{"formula": "β-Si3N4", "case": "relaxed from P63", "measured": "volume = 10.39 Å³/atom (150 K, diffraction)", "xc": "PBE", "volume [Å³ per atom]": 10.7}
{"formula": "trigonal MgCuZn4O6", "sg": "P3m1, No. 156", "case": "(0001)-plane biaxial strain: +3%, cell clamped out of plane", "xc": "MACE-MPA-0 (machine-learned potential)", "energy relative to the unstrained cell [meV/atom]": 18.95, "mean in-plane stress, positive in tension [GPa]": 7.662}
{"formula": "trigonal SrCd2Sb2", "sg": "P-3m1, No. 164", "measured": "volume = 30.04 Å³/atom (diffraction)", "xc": "PBE", "volume [Å³ per atom]": 31.4}
{"formula": "FeSi-type RuSi", "sg": "P213", "measured": "band gap = 0.31 eV (activated resistivity)", "xc": "HSE06", "remark": "doubtful: the step to a band edge, which was taken from another method's bands, may not hold here", "calculated smallest direct gap [eV]": 0.722}
{"formula": "rhombohedral CaAg4Cd2Sn", "sg": "R-3m, No. 166", "xc": "r²SCAN+rVV10", "calculated band gap [eV]": 0.00}
{"formula": "cubic La2FeTiS6", "sg": "Fm-3m, No. 225", "xc": "PBE", "remark": "doubtful", "density of states within about 0.2 eV of the Fermi level [states/eV per atom]": 0.224}
{"formula": "hexagonal close-packed Ag", "case": "biaxial ε_∥ = -3%, (0001) plane", "xc": "EAM (force field)", "remark": "without LO-TO splitting", "highest zone-center phonon frequency [cm⁻¹]": 167}
{"formula": "AlAs", "case": "(001)-plane biaxial strain: -3%, cell clamped out of plane", "measured": "unstrained AlAs (zincblende, F-43m): smallest direct gap = 3.14 eV (300 K, transmission)", "xc": "GW (G0W0@LDA)", "calculated smallest direct gap [eV]": 3.055}
{"formula": "rhombohedral SnTiN2", "sg": "R-3m, No. 166", "xc": "r2SCAN", "density of states within about 0.2 eV of the Fermi level [states/eV per atom]": 0.161, "mean Fermi velocity [10⁵ m/s]": 2.868}
{"formula": "rhombohedral Sr2Au3Sb3O8", "sg": "R32, No. 155", "xc": "r2SCAN", "remark": "doubtful: it includes the strain energy of another functional's geometry", "formation energy [eV per atom]": -1.16}
{"formula": "BaCu2Se2", "sg": "I4/mmm", "xc": "PBEsol", "remark": "doubtful: it includes the strain energy of another functional's geometry", "formation energy [eV per atom]": -0.87}
{"formula": "cubic Ir3Al", "sg": "Pm-3m, No. 221", "xc": "MS2", "density of states within about 0.2 eV of the Fermi level [states/eV per atom]": 1.019, "mean Fermi velocity [10⁵ m/s]": 3.376}
{"formula": "orthorhombic ordered NiGe0.5Si0.5", "sg": "Pmc21, No. 26", "case": "biaxial ε_∥ = -1.2%, (001) plane", "xc": "PBEsol", "longest distance from Ge to its first shell of neighbours [Å]": 2.412, "strain normal to the (001) plane [%]": 1.477}
{"formula": "Mg3P2", "sg": "P-3m1", "case": "+1% biaxial strain in the (0001) plane, other dimensions held", "xc": "PBE", "remark": "doubtful: the cell isn't fully relaxed", "energy relative to the unstrained cell [meV/atom]": 1.933, "mean in-plane stress, positive in tension [GPa]": 1.300}
{"formula": "B2 PtMn", "measured": "PtMn (P4/mmm): volume = 13.79 Å³/atom (diffraction)", "xc": "PBE", "remark": "not the ground state", "volume [Å³ per atom]": 15.2}
{"formula": "trigonal CdHgSeTe", "sg": "P3m1, No. 156", "xc": "PET-OMat-S (machine-learned potential)", "volume [Å³ per atom]": 33.6}